Computed values

NbPtGe (P63mc) / SOGGA / atomic volume 15.7 Å^3/atom
tetragonal Ti8In (No. 139) / PET-OMat-S (machine-learned potential) / atomic volume 17.8 Å^3/atom
Sr3Ti2ZrO9 (P-3m1), +1.2% biaxial strain in the (0001) plane / PET-OMAD-S+D3(BJ) (machine-learned potential) / atomic volume 12.4 Å^3/atom
orthorhombic CrMo2Si (No. 40) / BEEF-vdW / atomic volume 13.8 Å^3/atom
tetragonal Sc4IrAg3 (No. 123) / DFT (r2SCAN) / atomic volume 19.1 Å^3/atom
tetragonal Mn2Mo (No. 139) / DFT (r2SCAN) (remark: doubtful) / atomic volume 14.5 Å^3/atom
rhombohedral YAgOS (No. 166) / DFT (r2SCAN) / atomic volume 17.4 Å^3/atom
orthorhombic TiTaAgAl (No. 47) / rMS-RPBEl / atomic volume 16.7 Å^3/atom
monoclinic AsSeBr (No. 11) / r2SCAN+D3(BJ) / atomic volume 26.6 Å^3/atom
rhombohedral Ge3Sn2S3Se2 (No. 160), P = 2 GPa / DFT (PBEsol) / atomic volume 21.3 Å^3/atom
cubic Nb6AlBi (No. 200) / DFT (PBEsol) / atomic volume 17.9 Å^3/atom
hexagonal TiAu2Al (No. 194) / PET-OMat-S (machine-learned potential) / atomic volume 17.6 Å^3/atom
tetragonal Ta2Rh2In (No. 139) / BEEF-vdW / atomic volume 17.4 Å^3/atom
monoclinic Zn2Sn2As3Sb (No. 5) / HISS / atomic volume 26.4 Å^3/atom
orthorhombic Sc3SiSe2 (No. 71) / hybrid DFT (HSE06) / atomic volume 20.3 Å^3/atom
hexagonal BaHOI (No. 186), P = 1.5 GPa / DFT (PBEsol) / atomic volume 24.2 Å^3/atom
trigonal tellurium (Te) (No. 154) / DFT (LDA) / atomic volume 32.1 Å^3/atom
CsCl-type AlIr / PET-OMAD-S (machine-learned potential) / atomic volume 13.4 Å^3/atom
tetragonal Ti2Rh (No. 139) / DFT (r2SCAN) / atomic volume 15.2 Å^3/atom
orthorhombic diplatinum silicide (Pt2Si) (No. 71) / PET-OMat-S (machine-learned potential) / atomic volume 14.7 Å^3/atom [expt.: Pt2Si (I4/mmm): volume 15.49 Å³/atom (diffraction)]
monoclinic Cs2RbGaF6 (No. 12) / DFT (PBEsol) / atomic volume 19.0 Å^3/atom
monoclinic InGaSe2I2 (No. 8), (010) biaxial strain, ε = +1.5% / PET-OMat-S+D3(BJ) (machine-learned potential) / atomic volume 33.3 Å^3/atom
MnGa2Se4 (I-4), -2.4% biaxial strain in the (001) plane / DFT (r2SCAN) / atomic volume 24.6 Å^3/atom [expt.: unstrained MnGa2Se4 (I-4): volume 24.76 Å³/atom (diffraction)]
tetragonal In6P2As3Sb (No. 115) / DFT (LDA) / atomic volume 27.7 Å^3/atom